Calculated properties

compound, space group, system, functional, remark, maximum zone-center phonon frequency (no LO-TO splitting) [cm^-1], measured
RbK2I3, P-3m1, -, DFT (r2SCAN), without LO-TO splitting, 128, -
BaZrRhAl, F-43m, -, DFT (PBEsol), without LO-TO splitting, 231, -
rhombohedral graphite (C), R-3m, under 1.5 GPa, DFT-LDA, "doubtful: the k-mesh, or the interpolation on it, may be too coarse; without LO-TO splitting", 1628, "C (diamond, Fd-3m) at ambient pressure: highest zone-centre phonon = 1332 cm⁻¹ (single crystal, T2g, Raman)"
AgSbS, Pmn21, at the lattice parameters of CuSbS, DFT (PBEsol), without LO-TO splitting, 360, -
Ti2TaSn, Cmcm, -, DFT (PBEsol), without LO-TO splitting, 289, -
Cu3ScS4, Cmmm, -, PET-OMat-S (machine-learned potential), without LO-TO splitting, 317, -
TeOBr2I2, C2/m, at the lattice parameters of WOBr2I2, rVV10, without LO-TO splitting, 710, -
TaMo3Ni2, Fmm2, -, DFT (r2SCAN), without LO-TO splitting, 340, -
Ga3AlPAs3, Pmm2, uniaxially strained by +1.5% along [010], DFT (r2SCAN), without LO-TO splitting, 416, -
GaBNSb, P3m1, -, DFT (PBEsol), without LO-TO splitting, 843, -
InAl3P4, Amm2, under 6 GPa, DFT (r2SCAN), without LO-TO splitting, 474, -
PbGe8Si3, P3m1, +0.75% shear strain between [1-100] and [11-20], DFT (r2SCAN), without LO-TO splitting, 390, -
fluorite-type PtGa2, Fm-3m, -, DFT (PBEsol), without LO-TO splitting, 170, -
HgIn4Sb4S, R3m, -, DFT (r2SCAN), without LO-TO splitting, 299, -
PtS2Cl2, C2/m, -, rVV10, without LO-TO splitting, 414, -
zinc-blende InSb, F-43m, +1% uniaxial strain along [110], PET-OMAD-S+D3(BJ) (machine-learned potential), without LO-TO splitting, 183, "unstrained InSb (F-43m): highest zone-centre phonon = 179.5 cm⁻¹ (300 K, THz-TDS and far-FTIR reflectivity)"
Ti3Cu2, I4/mmm, under 2 GPa, PET-OMAD-S (machine-learned potential), without LO-TO splitting, 290, -
LiIn2AlCl6, Fm-3m, -, SevenNet-0 (machine-learned potential), without LO-TO splitting, 316, -
Sr3Ti2PbO9, P-3m1, -, CAM-B3LYP, without LO-TO splitting, 844, -
TiSi2C3, P3m1, -, DFT (r2SCAN), without LO-TO splitting, 834, -
CdTe, R3m, -, DFT (r2SCAN), without LO-TO splitting, 155, CdTe (F-43m): highest zone-centre phonon = 141 cm⁻¹ (Raman scattering)
CuAlSe2, P42/m, +2.25% biaxial strain in the (001) plane, DFT (PBEsol), without LO-TO splitting, 427, -
Ti3Mo3Sb2, R32, -, DFT (PBEsol), without LO-TO splitting, 275, -
zinc-blende BeS, F-43m, -1% uniaxial strain along [001], DFT (r2SCAN), without LO-TO splitting, 560, -